DFT results

Compound  Symmetry  Theory  Atomic volume [A^3/atom]  experiment
Sc5BiSb3Te  Cmcm  PBEsol  24.8  -
Sr-Au-In compound SrAuIn  Pnma  PBEsol  25.5  -
Sc4GaAlN2  P-6m2  PBEsol  15.6  -
Sc2IrRhPt2Zn2  P-4m2  r2SCAN  15.3  -
Hf2SnSSe5  Cm  SevenNet-0+D3(BJ) (machine-learned potential)  23.9  -
WNi2Co  Ama2  MACE-MPA-0 (machine-learned potential)  11.8  -
La2PoTe  P4/mmm  HSE06  34.9  -
Nb3Ge2  P4/mbm  r2SCAN  16.7  -
Sc4Pt3Ge  Pmm2  PET-OMat-S (machine-learned potential)  19.1  -
CuSe2  P63/mmc  r2SCAN  20.7  CuSe2 (Pnnm): volume 19.43 Å³/atom (diffraction)
Bi3Se3O  P63/m  r2SCAN+rVV10  28.0  -
YbPd2Si (ytterbium palladium silicide)  Pnma  PET-OMat-S (machine-learned potential)  17.3  volume 16.92 Å³/atom (298 K, diffraction)
CaSnZnCdO4  Pm  LDA  15.6  -
Hf2TiSe6  P-31m  rVV10  24.7  -
Nb2NiS4 (niobium nickel sulfide)  P-1  r2SCAN  16.5  -
Li4H16AsP3C4O12  P1  r2SCAN+D3(BJ)  9.8  -
VW3N4 (vanadium tungsten nitride)  Imm2  r2SCAN+SOC  9.8  -
Fe-Co-Pd compound Fe4Co3Pd  I4/mmm  PBEsol  11.6  -
KLiTe  P4/nmm  HSE06  30.0  volume 30.12 Å³/atom (diffraction)
Zr4GaC  P4/mcc  LDA  16.7  -
Li4IrO5 (lithium iridium oxide)  I4/m  PBEsol  8.5  -
MnFePt3Ni3  Pmmm  PBEsol  12.7  -
AgZnHgGaS2Se2  Cm  HSE06  24.0  -
TiSnPt2Se8 (titanium tin platinum selenide)  Cm  r2SCAN+D3(BJ)  23.3  -